Calculated properties

DFT-r2SCAN run on SrCuTeO6 (P312), neutral Li interstitial, 27-atom cell finished: largest displacement magnitude among host-lattice atoms = 0.163 Å
DD-RSH-CAM run on Ag₂Ga₂SSe₃ (C2), aluminum substituting for gallium, 1 in 8 finished: theoretical widest DOS gap near the Fermi level E_F = 2.178 eV, theoretical energy of the lowest unoccupied state relative to the highest occupied state = 2.178 eV
DFT-PBEsol run on Ni₃Sn₂Bi (Cmcm) finished: formation energy per atom = -0.2 eV/atom
DFT-PBEsol run on La₃MnAlS₇ (P6₃) (remark: not the ground state) finished: maximum local spin moment = 4.176 μB
DFT-HSE06 run on Sc₃RhAu₂ (P4/mmm) finished: theoretical bandgap energy = 0.0 eV
rVV10 run on Nb₂Sn₃S₁₀ (C2/m), atomically thin sheet, 1 layer finished: formation energy per atom = -0.6 eV/atom
DFT-r2SCAN run on iron monoaluminide (Imma) finished: density of states within about 0.2 eV of the Fermi energy = 0.550 states/eV per atom, average band velocity magnitude at E_F = 3.983 10⁵ m/s, DOS spin polarization near E_F = -52.29 %, maximum local spin moment = 2.416 μB; vs lab value: FeAl (Pm-3m): ordered moment 0 μB (for Fe)
DFT-r2SCAN run on wurtzite manganese telluride (11-20) surface, 8.9 Å film (remark: not the ground state) finished: net magnetization = 2.5 μB/atom